Calculated properties

Crystal & Symmetry & Case & Functional & Result & experiment \\
\hline
tetragonal AlTa$_{2}$W & P4/mmm, tetragonal & $\mathrm{Zn_{Al}}$, 1-in-8 replacement & r2SCAN+SOC & D(E) averaged from about 0.4 eV below to about 0.4 eV above E$_{F}$ 0.512 states/eV per atom & - \\
tetragonal Ca$_{2}$Pd$_{9}$Zr & P4/mmm, tetragonal & neutral $\mathrm{V_{Pd}}$ (site 3 of 4), periodic cell with 24 atoms & GGA-PBEsol & D(E) averaged from about 0.4 eV below to about 0.4 eV above E$_{F}$ 0.617 states/eV per atom & - \\
orthorhombic Ca$_{2}$CuO$_{3}$ & Immm, orthorhombic & $\mathrm{Zn_{Cu}}$, 1-in-5 replacement & r2SCAN+D3(BJ) & D(E) averaged from about 0.4 eV below to about 0.4 eV above E$_{F}$ 0.127 states/eV per atom & - \\
tetragonal Ge$_{2}$NiPtRh$_{2}$ & P$\bar{4}$m2, tetragonal & - & LDA & D(E) averaged from about 0.4 eV below to about 0.4 eV above E$_{F}$ 0.444 states/eV per atom & - \\
monoclinic Pd$_{4}$Pt$_{4}$Rh & Cm, monoclinic & - & optB86b-vdW & D(E) averaged from about 0.4 eV below to about 0.4 eV above E$_{F}$ 1.673 states/eV per atom & - \\
tetragonal CsCu$_{4}$S$_{3}$ & P4/mmm, tetragonal & neutral $\mathrm{V_{Cu}}$, periodic cell with 32 atoms & r2SCAN+SOC & D(E) averaged from about 0.4 eV below to about 0.4 eV above E$_{F}$ 0.556 states/eV per atom & - \\
Ti4InSnC2 & P-6m2 & - & r²SCAN & D(E) averaged from about 0.4 eV below to about 0.4 eV above E$_{F}$ 0.404 states/eV per atom & - \\
tetragonal CMgScZr$_{2}$ & P4/mmm, tetragonal & - & LDA & D(E) averaged from about 0.4 eV below to about 0.4 eV above E$_{F}$ 0.762 states/eV per atom & - \\
tetragonal Co$_{8}$NbTa$_{3}$ & P$\bar{4}$m2, tetragonal & neutral $\mathrm{Nb_{Ta}}$ (next to 12 Co and 4 Ta), periodic cell with 24 atoms & GGA-PBEsol & D(E) averaged from about 0.4 eV below to about 0.4 eV above E$_{F}$ 1.447 states/eV per atom; spin polarisation in the vicinity of the Fermi level -5.15 %; net spin magnetization integrated over the cell 2.618 Bohr magnetons; largest local magnetic moment (spin contribution) 0.193 Bohr magnetons & - \\
tetragonal B$_{2}$Fe$_{5}$Si & I4/mcm, tetragonal & - & HISS & D(E) averaged from about 0.4 eV below to about 0.4 eV above E$_{F}$ 0.266 states/eV per atom; spin polarisation in the vicinity of the Fermi level -29.48 %; largest local magnetic moment (spin contribution) 2.938 Bohr magnetons & - \\
cubic Ge$_{3}$Mn$_{5}$ & Im$\bar{3}$m, cubic & - & TM & D(E) averaged from about 0.4 eV below to about 0.4 eV above E$_{F}$ 0.730 states/eV per atom; spin polarisation in the vicinity of the Fermi level -54.47 %; largest local magnetic moment (spin contribution) 1.932 Bohr magnetons & Ge3Mn5 (hexagonal D8_8 (Mn5Si3 type), P63/mcm): ordered moment 2.82 μB (single crystal, for Mn, 2 K, isothermal dc magnetization) \\
PtPd3Bi8 & R-3 & - & r2SCAN+SOC & D(E) averaged from about 0.4 eV below to about 0.4 eV above E$_{F}$ 0.444 states/eV per atom & - \\